Ga4AsSb3 (P-4m2), neutral Sb-on-Ga antisite (next to 2 As and 2 Sb), 32-atom cell, from the pure elements; N12 (remark: doubtful: it includes the strain energy of another functional's geometry); formation energy 1.57 eV
ThFe2Ge2 (I4/mmm), In substituting for Ge, 1 in 10; r2SCAN meta-GGA; unit cell dimension a 4.148 Å; c-axis lattice parameter 9.806 Å; average nearest-neighbor distance at the 4-coordinate dopant site 2.510 Å; change in cell volume per atom 2.076 %
La3N2S (P-3m1), neutral N vacancy, 24-atom cell, from the pure elements; DFT-LDA (remark: doubtful: it includes the strain energy of another functional's geometry); formation energy 3.82 eV
Rh3Cu (P-6m2); r2SCAN meta-GGA; enthalpy of formation 0.07 eV/atom
MgSnPAs (I212121); r2SCAN meta-GGA; unit cell dimension a 5.955 Å; lattice constant b 6.027 Å; c-axis lattice parameter 11.72 Å
Si4C3Ge (Amm2), As incorporated on the Ge sublattice, 1 in 4; r2SCAN meta-GGA; density of states within about 0.4 eV of the Fermi energy 0.097 states/eV per atom
TiMo3S5Se3 (P3m1); HSE06+D3(BJ); density of states within about 0.4 eV of the Fermi energy 0.059 states/eV per atom
TiPtAl (P63/mmc), neutral Al-on-Ti antisite, 36-atom cell; DFT (PBEsol); density of states within about 0.4 eV of the Fermi energy 0.693 states/eV per atom
NiPt (P2/m); r2SCAN meta-GGA; unit cell dimension a 6.487 Å; lattice constant b 2.698 Å; c-axis lattice parameter 9.055 Å; theoretical density 15.96 g/cm³; average nearest-neighbor distance 2.571 Å; conventional unit-cell parameter β 91.49 degrees
Ba2CuAg3O4 (C2/m); r2SCAN meta-GGA; CBM effective mass 1.09 m0
BaPt2Al2 (100) (P4/nmm), 8.9 Å film; DFT (PBEsol) (remark: doubtful); density of states within about 0.2 eV of the Fermi energy 0.458 states/eV per atom
MgZnO2 (P-4m2), neutral Zn-on-Mg antisite, 32-atom cell; r2SCAN meta-GGA; calculated largest energy gap near the Fermi level 2.119 eV; calculated ε(lowest unoccupied) − ε(highest occupied) 2.119 eV [experimental value: MgZnO2 (alloy, P63mc): band gap = 4.5 eV (film)]
Fe6Ga4Si3Ge5 (Amm2); HSE06 hybrid DFT (remark: doubtful: it includes the strain energy of another functional's geometry); enthalpy of formation 0.29 eV/atom
Cu2HgSiS4 (I-42m), (100) surface, 10.8 Å film; DFT (PBEsol); γ_surf 0.76 J m-2
δ-Sb2Te, As incorporated on the Sb sublattice (site 1 of 3), 1 in 24; r²SCAN+D3(BJ) (remark: doubtful); density of states within about 0.4 eV of the Fermi energy 0.159 states/eV per atom
SiO2 (P1), Mg substituting for Si (site 2 of 4), 1 in 8; TASK; strong-absorption onset (α = 10 μm⁻¹) 10.46 eV; R(589 nm) 2.846 %; index of refraction at 589 nm 1.220; extinction coefficient at 589 nm 0.307; index of refraction at 193 nm 1.368; extinction coefficient at 193 nm 0.010
HfZr2NbN4 (P2/m), O substituting for N (next to 2 Hf, 1 Nb and 3 Zr), 1 in 16; r2SCAN meta-GGA; ΔE_sub -1.35 eV
chalcopyrite ZnSiP2, Rh incorporated on the Si sublattice, 25% Rh; HSE06 hybrid DFT; calculated ε(lowest unoccupied) − ε(highest occupied) 0.000 eV
Pd2CuIn4 (R-3m), neutral In monovacancy (6-fold site), 28-atom cell; r²SCAN+SOC; density of states within about 0.4 eV of the Fermi energy 0.437 states/eV per atom
Nb4W3 (R-3m); r²SCAN+SOC; density of states within about 0.4 eV of the Fermi energy 0.845 states/eV per atom
Ru3Pt2Ni (010) (Cm), 4.1 Å film; HSE06 hybrid DFT (remark: doubtful); work function φ 4.62 eV
Zr2Ti2TeSe4S3 (Pm); r²SCAN+D3(BJ); enthalpy of formation -1.46 eV/atom
In2PbF4, neutral Pb vacancy in a sheet, 28-atom cell, from the pure elements; vdW-DF2 (remark: doubtful: it includes the strain energy of another functional's geometry); formation energy 4.48 eV
IrRhAl4 (010) (C2/m), 7.1 Å film; HSE06 hybrid DFT; density of states within about 0.2 eV of the Fermi energy 0.308 states/eV per atom
RuAl12 (Im-3); r2SCAN meta-GGA; density of states within about 0.4 eV of the Fermi energy 0.257 states/eV per atom
Nb2S (C2/m), (100) surface, 13.6 Å film; HSE06 hybrid DFT (remark: doubtful: it includes the strain energy of another functional's geometry); γ_surf 1.07 J m-2
InGaSe2 (Pmma), sheet, 2 layers; rVV10; calculated direct band gap 0.905 eV
CoRu2PtNi3 (Imm2); r2SCAN meta-GGA; mean Ru–neighbor distance (12 nearest neighbors) 2.604 Å
Y2Pd9Te (P4/mmm), Sc substituting for Y, 1 in 4; DFT (PBEsol); ΔE_sub 0.02 eV
Hf2CrSi2 (100) (P4/mbm), 12.8 Å film; DFT (PBEsol); magnetic moment 0.24 Bohr magnetons per atom
Hf2ZrCo (Cmc21); SevenNet-l3i5 (machine-learned potential); K0 114 GPa
InAl3P2As2 (R3m); r2SCAN meta-GGA; unit cell dimension a 4.020 Å; c-axis lattice parameter 39.37 Å